When S substituting for Br in Cs2ClBr in R-3m (1 in 7) is calculated with DFT-PBE, the M_tot per cell is 1 μB.
We ran DFT-PBEsol on the (11-20) Li4Ag2InBi surface in R3m (4.6 Å film) and found that its average nearest-neighbor distance ⟨d_NN⟩ is 2.723 angstrom, its slab thickness d between the centres of the outermost atoms is 2.799 angstrom and its minimum interatomic distance is 2.684 angstrom.
When a neutral Fe-on-Zr antisite in C15 ZrFe2 in Fd-3m (24-atom cell, Fe-rich) is calculated with DFT-PBE, the formation enthalpy is 0.11 eV.
When the (010) BiSb3S2Te4 surface in Cm (4.2 Å film) is calculated with DFT-PBE, the electron affinity (EA) is 3.61 eV.
We ran DFT-PBEsol on a (0001) film of Cu (about 8 Å thick, with Pd for the outermost Cu) and found that its calculated band gap is 0.00 eV.
When the (110) surface of zinc-blende SiGe in F-43m (21.5 Å film, hydrogen-capped) is calculated with HSE06@PBE, the calculated direct band gap is 1.439 eV.
We ran rev-vdW-DF2 on an ultrathin sheet of MoSeTe in P63mc (1 layer) and found that its cleavage energy E_cl is 0.40 J m⁻².
We ran HSEsol on a sheet of Sc4SeTe5 in Cm (1 layer) and found that its calculated band gap is 0.98 eV.
When the (001) Pd3Ni surface in C2/c (6.6 Å film) is calculated with DFT-r2SCAN, the electronic density of states near the Fermi level (within about 0.2 eV) is 0.983 states/eV per atom, the spin polarization near the Fermi level is -65.39 % and the highest spin moment of any atom is 1.234 μB.
When Mg4SnSi in P4/mmm is calculated with MACE-MPA-0 (machine-learned potential), the Γ-point frequency of the computational cell's topmost phonon branch is 261.2 cm⁻¹.
When the (0001) surface of Mo3TlTe3 in P63/m (9.1 Å film) is calculated with MACE-MPA-0 (machine-learned potential), the surface energy per unit area is 0.64 J m⁻².
We ran optB88-vdW on the (11-20) surface of TlBiSeTe in R3m (8.7 Å film) (remark: doubtful: it includes the strain energy of another functional's geometry) and found that its surface energy per unit area is 0.44 J m⁻².
In experiments on SrTiO3 (Pm-3m), the electronic permittivity is 6.2 (square of refractive index) and the refractive index is 2.49 (average index, visible). In experiments on SrTiO3 (phase not stated), the size of the birefringence is 0.001 (single crystal, 99% 18O-substituted, ferroelectric, approximate low-temperature maximum, zero field, rotating analyzer). When tetragonal SrTiO3 in I4/mcm is calculated with PBEsol+U, the mean high-frequency relative permittivity is 5.853, the isotropically averaged refractive index n(λ → ∞) is 2.419 and the n_e − n_o is 0.003.
We ran HSE06@PBE on an ultrathin sheet of AlSe in C2/m (1 layer) and found that its calculated direct band gap is 3.350 eV.
When a (110) thin film of MnFePdSi (about 8 Å thick, with Cr for the outermost Fe) is calculated with DFT-PBEsol, the net magnetization is 1.53 μB/atom.
When the (100) CaMnFeAs2 surface in I-4m2 (5.7 Å film) is calculated with DFT-PBEsol, the surface energy per unit area is 1.41 J m⁻².
We ran DFT-PBE on Hf3MoW2N6 in P-62m (remark: doubtful: it includes the strain energy of another functional's geometry) and found that its enthalpy of formation is -0.81 eV atom⁻¹.
When an ultrathin sheet of InPN2 in P3m1 (2 layers) is calculated with DFT (LDA) (remark: doubtful), the workfunction is 4.49 eV.
Experiment gives MgGeO3 (phase not stated) a refractive index of 1.759 (at 589 nm, greatest principal value). When MgGeO3 in C2/m is calculated with DFT-PBE, the mean high-frequency relative permittivity is 3.403 and the isotropically averaged refractive index n(λ → ∞) is 1.845.
When an ultrathin sheet of Ge4H (with Br for the outermost H) is calculated with optB88-vdW, the workfunction is 5.35 eV.
When Mn substituting for Zn (Mn_Zn) (site 1 of 2) in MgZn3O4 in Amm2 (1 in 12) is calculated with AM05 (remark: doubtful: it includes the strain energy of another functional's geometry), the energy of substitution is 0.61 eV.
When the (110) fluorite-type LuH2 surface (10.6 Å film) is calculated with revPBE+D3(BJ), the workfunction is 1.79 eV.
We ran DFT-r2SCAN on an ultrathin sheet of NiPS3 (remark: not the ground state) and found that its highest spin moment of any atom is 1.393 μB.
We ran DFT-PBEsol on the (010) TaNbAsP surface in Imm2 (6.8 Å film) and found that its electronic density of states near the Fermi level (within about 0.2 eV) is 0.641 states/eV per atom.
When a neutral vacant Si site (Va_Si) (next to 2 Hf, 9 Si and 3 Ti) in HfZrTi2Si8 in C222 (36-atom cell, from the pure elements) is calculated with PET-OMat-S (machine-learned potential), the formation enthalpy is 1.86 eV.
When N substituting for O (next to 1 W) in WO3 in P-421m (8.33% N) is calculated with DFT-PBE, the M_tot per cell is 1 μB and the highest spin moment of any atom is 0.521 μB.
When a neutral Hf-on-Sn antisite defect (Hf_Sn) in Hf2SnSiO8 in I-4m2 (48-atom cell, from the pure elements) is calculated with PET-OMat-S (machine-learned potential), the formation enthalpy is -5.46 eV.
When Heusler LiAg2Sn in Fm-3m is calculated with DFT-PBE, the electronic density of states near the Fermi level (within about 0.2 eV) is 0.226 states/eV per atom and the mean Fermi velocity ⟨v_F⟩ is 12.29 10⁵ m/s.
When an ultrathin sheet of MoSSe in P-3m1 (2 layers) is calculated with PBE0@PBE (remark: doubtful), the electron affinity (EA) is 4.37 eV.
We ran PET-MAD-S 1.6 (machine-learned potential) on Pb2Cd3HgSe2Te4 in Cm and found that its G_VRH is 11.94 GPa, its Young's modulus (Voigt–Reuss–Hill average) is 31.75 GPa, its Γ-point frequency of the computational cell's topmost phonon branch is 185.7 cm⁻¹, its enthalpy of mixing ΔH_mix from the Cm end members PbCd2SeTe2 and PbHg2SeTe2 is -3.291 meV atom⁻¹, its Voigt-Reuss-Hill Poisson ratio ν_VRH is 0.330 and its speed of sound (longitudinal, polycrystalline) is 2.651 km/s.
Measurements on Sr2NiMoO6 (I4/m) find a = 5.54, c = 7.89 Å. When Sr2NiMoO6 in I4/m is calculated with DFT-PBEsol, the unit-cell parameter a is 5.488 angstrom and the cell parameter along the c axis is 7.877 angstrom.
We ran DFT-PBEsol on the (100) surface of rammelsbergite (NiAs2) in Pnnm (4.7 Å film) (remark: doubtful: it includes the strain energy of another functional's geometry) and found that its surface energy per unit area is 1.61 J m⁻².